Calculated properties

* AsBr₂F (No. 8): HSE06+D3(BJ) (remark: doubtful: it relaxed to a cell whose proportions differ from the given one's by over 8%) calculated lowest direct band-gap energy E_dir 4.533 eV, mh* (harmonic average over directions) 2.044 m_e
* sudovikovite (PtSe₂), biaxial ε∥ = +0.75%, (0001) plane: LDA (remark: without LO-TO splitting) maximum zone-center phonon frequency (no LO-TO splitting) 219 1/cm
* Co₂Nb (No. 194), under uniaxial strain of -1.5% in the [0001] direction, other dimensions fixed: HSE06 mean density of states in a window of roughly ±0.4 eV centred on EF 0.456 states/eV per atom, spin polarization near EF 5.26 %, maximum site-projected spin moment 2.189 μB
* CuV (No. 123): r2SCAN+SOC mean density of states in a window of roughly ±0.2 eV centred on EF 1.188 states/eV per atom
* Ba2Pt2Pd2As3 (I-4m2), on the lattice of Ba2Pt2Pd2P3: PBEsol calculated band-gap energy 0.00 eV
* FHHgO (No. 31): HSE06 volume per atom 12.6 Å^3/atom; vs lab value: FHHgO (P212121): volume = 12.59 Å³/atom (diffraction)
* MoAg2Co (Cmcm): MACE-MPA-0 (machine-learned potential) volume per atom 15.6 Å^3/atom
* MgCd2ZnTe4 (R3m), R3m order with 20% unlike pairs: r2SCAN E_form -0.67 eV/atom
* AsSc₂Te (No. 194): PBEsol mean density of states in a window of roughly ±0.2 eV centred on EF 0.524 states/eV per atom, shear modulus (VRH average) 53.42 GPa, Hill-averaged Young's modulus 131.8 GPa, second-order elastic constant C11 137.8 GPa, second-order elastic constant C12 47.60 GPa, second-order elastic constant C13 57.73 GPa
* Zr2PbP (P63/mmc): PBEsol mean density of states in a window of roughly ±0.2 eV centred on EF 0.687 states/eV per atom
* Al₁₂CoPt₃ (No. 123), biaxial ε∥ = -1.5%, (001) plane: r2SCAN a 3.802 angstrom, c 15.60 angstrom, mass per unit volume 7.127 g/cm³, mean nearest-neighbor separation 2.669 angstrom, minimum distance from Pt to its nearest neighbors 2.689 angstrom, maximum first-shell Pt–neighbour separation r_max 2.796 angstrom
* BrIrTe (No. 59): LDA (VWN) mean density of states in a window of roughly ±0.2 eV centred on EF 0.194 states/eV per atom